DFT (PBEsol) run on CdInGaGeN4 (I-4, #82), -3% uniaxial strain along [100] finished: average electron effective mass = 0.09 m_0
HSE06+D3(BJ) run on C4H9PO4S (Pc, #7), +3% uniaxial strain along [001], other dimensions held (remark: doubtful) finished: average electron effective mass = 3.12 m_0
r2SCAN meta-GGA run on Ba2MnZnO2SeS (P3m1) finished: average electron effective mass = 0.32 m_0
DFT-LDA run on C8H8ClNO6 (P-1, #2), at 2 GPa finished: average electron effective mass = 2.62 m_0
SOGGA run on Ga2AlB3N6 (P-62m, #189) (remark: doubtful: the result may owe much to the strain of another method's geometry) finished: average electron effective mass = 0.85 m_0
rev-vdW-DF2 run on Hg3GeO4 (P1, #1), +0.75% biaxial strain in the (100) plane finished: average electron effective mass = 0.61 m_0
r2SCAN meta-GGA run on Ca2CdPSb (Cmc2_1, #36), +0.5% uniaxial strain along [100] (remark: doubtful) finished: average electron effective mass = 0.21 m_0
rVV10 run on C26H18Se2 (P-1, #2), at 4 GPa (remark: doubtful) finished: average electron effective mass = 4.09 m_0
r2SCAN meta-GGA run on In3AlP3As (Cm, #8), +2.4% biaxial strain in the (010) plane, other dimensions held finished: average electron effective mass = 0.08 m_0
DFT (PBEsol) run on Ag2HfS2Se (C2/m, #12) (remark: doubtful) finished: average electron effective mass = 0.39 m_0
DFT-LDA run on SnHg3S4 (P-43m, #215), +1% biaxial strain in the (001) plane (remark: doubtful: the gap is so narrow that the bands may be inverted) finished: average electron effective mass = 0.28 m_0
SCAN run on KCNS (Pbcm, #57), +3% uniaxial strain along [100] (remark: doubtful) finished: average electron effective mass = 0.87 m_0
HSE06 hybrid DFT run on PbCd3SeTe3 (Pmm2, #25), +1% biaxial strain in the (001) plane, other dimensions held (remark: doubtful) finished: average electron effective mass = 0.27 m_0
GFN1-xTB (tight binding) run on MoSe2 (molybdenum diselenide) (P-6m2, #187) (remark: doubtful: it relaxed to a cell whose proportions differ from the given one's by over 8%) finished: average electron effective mass = 0.94 m_0 [experiment: MoSe2 (1H monolayer, P63/mmc): electron mass 0.8 m_e (monolayer, temperature dependence of Shubnikov-de Haas oscillation amplitude)]
HSE06 hybrid DFT run on InPS2Se2 (P1, #1) (remark: doubtful) finished: average electron effective mass = 0.33 m_0
DFT (PBEsol) run on LuGe3O6H3 (R3m, #160) finished: average electron effective mass = 0.81 m_0
r2SCAN meta-GGA run on RhC6N6H3 (P-31m, #162) (remark: doubtful) finished: average electron effective mass = 1.97 m_0
DFT-LDA run on Li2Ba2SbBi (P-6m2, #187), +3% shear strain between [0001] and [11-20] (remark: doubtful) finished: average electron effective mass = 0.30 m_0
HSE06 hybrid DFT run on zinc-blende beryllium sulfide (F-43m, #216), -0.75% biaxial strain in the (111) plane finished: average electron effective mass = 0.35 m_0
r2SCAN meta-GGA run on Hf2SnGeO8 (Pmmn) finished: average electron effective mass = 0.42 m_0
DFT-LDA run on Cs3PSeS2 (Cm, #8), Cm order with 33% unlike pairs finished: average electron effective mass = 0.66 m_0
r²SCAN+D3(BJ) run on C5FeO5 (C2/c), at 0.5 GPa finished: average electron effective mass = 3.71 m_0
HSE06+D3 run on C4H8N2S2 (C2/c), at 6 GPa finished: average electron effective mass = 1.56 m_0
GLLB-SC run on Cs2AgBiCl6 double perovskite (Fm-3m), -0.75% biaxial strain in the (001) plane finished: average electron effective mass = 0.37 m_0
SCAN+rVV10 run on Mg2WMoN4 (P-6m2, #187) finished: average electron effective mass = 0.60 m_0
DFT-LDA run on ScSb3Se4Te2, sheet, +1% uniaxial strain in its plane, at right angles to a shortest lattice vector finished: average electron effective mass = 0.18 m_0
WC run on SrNiO3 (strontium nickelate) (P6_3mc, #186), -0.75% biaxial strain in the (11-20) plane (remark: doubtful) finished: average electron effective mass = 1.51 m_0
r2SCAN meta-GGA run on HfSnO4 (P4/nmm, #129) finished: average electron effective mass = 0.26 m_0
r2SCAN meta-GGA run on Rb2CaSe2O8 (R-3m, #166) finished: average electron effective mass = 0.52 m_0
HSE06+D3 run on InSH (Pm, #6), +2% uniaxial strain along [001] finished: average electron effective mass = 0.31 m_0
r²SCAN+D3(BJ) run on C24H20Si (P-42_1c, #114), -1% biaxial strain in the (110) plane (remark: doubtful: the cell isn't fully relaxed) finished: average electron effective mass = 1.82 m_0
WC run on KGaTe2 (Cccm, #66) finished: average electron effective mass = 0.81 m_0